Simulation summary

When Zr$_5$CN$_4$ (space group I4/m) is calculated with DFT-LDA, the calculated band gap E$_g$ is 0.00 eV.
When AlVGe$_2$ (space group R3m) (at 5 GPa) is calculated with DFT-LDA (remark: doubtful), the DOS within ~0.2 eV of E$_F$ is 0.662 states/eV per atom.
We ran GGA-PBEsol on ordered Ge$_{0.25}$Si$_{0.75}$ (space group Pmn2$_1$) (-1.5% biaxial strain in the (001) plane) and found that its minimum optical phonon frequency ω$_{min}$ at the Γ point (imaginary modes negative) is 92.68 cm⁻¹.
When alpha-quartz SiO2 (space group P3221) (-1.2% biaxial strain in the (0001) plane) is calculated with GGA-PBE, the V/N is 13.1 Å3/atom. Experiment gives unstrained SiO2 (P3221) a volume of 12.57 Å³/atom (diffraction).
When Sc$_2$ZnSnO$_6$ (space group P$\bar{6}$m2) is calculated with HSE06 hybrid DFT, the calculated band gap E$_g$ is 1.66 eV.
When niobium diphosphide (space group I4/mmm) is calculated with GGA-PBEsol, the Debye temperature from elastic wave velocities is 602.9 K.
We ran GGA-PBEsol on M-YTaO4 (space group C2/c) and found that its formation enthalpy is -3.37 eV atom⁻¹. As measured, it has a formation enthalpy of -2067 kJ/mol (powder, 298 K, oxide melt solution calorimetry).
We ran r2SCAN meta-GGA on ZnCdV$_2$O$_7$ (space group C2) (C2 order with 33% unlike pairs) (remark: doubtful: it includes the strain energy of another functional's geometry) and found that its formation enthalpy is -2.20 eV atom⁻¹.
When Sn$_2$PbSi$_5$ (space group Pm) is calculated with GFN1-xTB (tight binding), the G$_{VRH}$ is 27.35 GPa and the Young's modulus (Voigt–Reuss–Hill average) is 72.26 GPa.
When ZrTa$_3$Si$_4$ (space group Pmm2) is calculated with DFT-LDA, the cell parameter a is 3.384 Å, the b-axis length is 7.840 Å, the cell parameter along the c axis is 4.796 Å, the D$_{calc}$ is 9.741 g/cm^3, the average nearest-neighbour interatomic distance is 2.629 Å and the shortest Si nearest-neighbour distance is 2.609 Å.
When Sn$_3$S$_2$Se (space group C2/m) (+1% uniaxial strain along [001]) is calculated with rev-vdW-DF2, the cell parameter a is 11.61 Å, the b-axis length is 4.120 Å, the cell parameter along the c axis is 12.62 Å, the D$_{calc}$ is 5.492 g/cm^3, the average nearest-neighbour interatomic distance is 2.650 Å and the shortest Se nearest-neighbour distance is 2.742 Å.
We ran GGA-PBE on HfTi$_5$Si$_6$ (space group Pmmm) and found that its DOS within ~0.4 eV of E$_F$ is 0.601 states/eV per atom.